First-principles data

At the r2SCAN level, ordered PdIn0.5Ga0.5 (space group P21/c) shows a volume of 17.2 Å3/atom.

According to r2SCAN+U, Li3MnCl5 (space group P2/m) has a ΔE_f of -1.85 eV/atom.

At the HSE06 level, LiMgAs (lithium magnesium arsenide) (space group P4/nmm) shows a calculated E_g (direct) of 2.10 eV.

As measured, LiF (Fm-3m) has a linear thermal expansion coefficient of 33.2 10⁻⁶/K (293 K). At the PBEsol, fully quasi-harmonic level, rock-salt LiF shows a direction-averaged CLTE (PBEsol, full QHA, T = 300 K) of 46.6 10⁻⁶/K.

As measured, SiP2O7 (P21/c) has a volume of 11.01 Å³/atom (diffraction). At the PBE level, SiP2O7 (space group P63/m) shows a volume of 12.1 Å3/atom.

According to PBE, HoHfTa3C5 (space group R3m) has a volume of 12.2 Å3/atom.

At the vdW-DF3-opt2 level, PdSeS (space group Pca21) shows a mass density of 5.96 g cm⁻³ and a signed distance to the hull of all other phases (positive above) of 36 meV per atom.

At the r2SCAN level, U2WC3 (uranium tungsten carbide) (space group P63/mmc) shows a volume of 13.0 Å3/atom.

At the r2SCAN level, Au2Ti4N3 (gold titanium nitride) (space group P-3m1) shows an incompressibility of 207 GPa.

At the a fit to the RPA's screening (on r2SCAN's bands) level, Sr6N3ICl2 (space group P-3m1) shows an inverse screening length of 1.26 Å⁻¹.

At the spin-polarised G0W0@HSE06 level, MnF (manganese fluoride) (space group R-3m) (start: HSE06) shows an energy of the lowest unoccupied d state relative to the CBM (G0W0 on HSE06) of 0.85 eV.

At the r2SCAN level, CNCl (space group Pmmn) shows a total magnetic moment per atom of 0.00 Bohr magnetons per atom.

According to PBE, Na3H5O2(SO4)2 (space group P-1) has a volume of 14.2 Å3/atom.

In the lab, Fe3Si (cubic, Fm-3m) shows a density of 7.23 g/cm³. According to r2SCAN, Fe3Si (space group Pm-3m) has a mass density of 6.98 g cm⁻³, a cohesive energy of 4.87 eV/atom and a DOS at E_F of 0.482 per eV per atom.

According to DD-RSH-CAM with spin-orbit coupling, InBr (indium bromide) (space group Pm-3m) has a calculated difference between the lowest direct and fundamental band gaps (E_dir − E_g) in DD-RSH-CAM of 0.05 eV.

According to r2SCAN+rVV10, BaAl2S4 (barium aluminum sulfide) (space group I-4) has a ΔE_f of -1.67 eV/atom.

According to HSE06, AlBAs2 (space group I-42d) has a calculated E_g (direct) of 1.46 eV.

According to r2SCANh, CuZn2GaSe4 (copper zinc gallium selenide) (space group I-4) has a ΔE_f of -0.76 eV/atom.

According to r2SCAN with independent particles and HSE06's gap, where absorption reaches 1 per μm, SrTiF5 (strontium titanium fluoride) (space group C2/c) (gap: HSE06, wavelength: 589, thickness: 500) (remark: by direct transitions alone, 1.72 eV above the indirect gap) has a photon energy at α = 1 × 10⁴ cm⁻¹ of 5.28 eV.

In the lab, KTl (Cmce) shows a formation enthalpy of -13.5 kcal/mol, or -0.293 eV/atom (298 K). At the r2SCAN level, the K-Tl compound KTl (space group R32) shows a ΔE_f of -0.13 eV/atom.

At the r2SCAN+U level, Na2NiMn4Cl13 (space group P-1) (remark: the magnetic order is undecided) shows a largest atom-resolved magnetic moment of 4.46 Bohr magnetons, a magnetisation μ_0M of 0.30 T and a ferromagnetic stabilization energy relative to the lowest competing magnetic order of -1 meV per magnetic atom.

According to r2SCAN, BaIr2SnGe (space group P4/nmm) has a mass density of 10.43 g cm⁻³, a signed distance to the hull of all other phases (positive above) of 38 meV per atom, a cohesive energy of 5.25 eV/atom and a DOS at E_F of 0.26 per eV per atom.

At the r2SCAN level, the Ta-W-Os compound Ta2WOs (space group Fm-3m) shows a volume of 16.3 Å3/atom.

According to r2SCAN+rVV10, NaLuSe2 (sodium lutetium selenide) (space group P-3m1) has a ΔE_f of -1.90 eV/atom.

At the r2SCAN+rVV10 level, HfSiTe4 (space group Cmc21) shows a calculated bandgap energy of 0.54 eV.

According to r2SCAN+rVV10, SrSm2Se4 (strontium samarium selenide) (space group I-42d) has a mass density of 6.58 g cm⁻³ and a signed distance to the hull of all other phases (positive above) of 9 meV per atom.

According to PBEsol+DMFT at 600 K with a fixed double counting, the La-Co-Ni compound LaCo3Ni2 (space group P6/mmm) (double counting: fixed, kelvin: 600) has a spectral weight on magnetic ions normalised to the total at the poorer edge of the DMFT energy gap, assigned 0 if there is no gap or a broad band sets it of 0.0 %.

At the r2SCAN+U level, RbCuMnF6 (rubidium copper manganese fluoride) (space group P-4m2) shows a total magnetic moment per atom of 0.33 Bohr magnetons per atom.

At the r2SCAN level, Ho4MnS7 (holmium manganese sulfide) (space group Cm) shows a volume of 21.6 Å3/atom.

In experiments on CaCuGe (Pna21), the volume is 19.46 Å³/atom (diffraction). According to r2SCAN, CaCuGe (space group P63/mmc) has a volume of 20.6 Å3/atom.

According to HSE06, Rb3Pd2H3 (rubidium palladium hydride) (space group I4/mmm) has a calculated E_g (direct) of 1.76 eV.

According to r2SCAN, TaCrGe (space group P-62m) has a largest atom-resolved magnetic moment of 2.49 Bohr magnetons, a magnetisation μ_0M of 0.59 T and a spin polarization ratio at the Fermi energy (absolute value) of 54 %.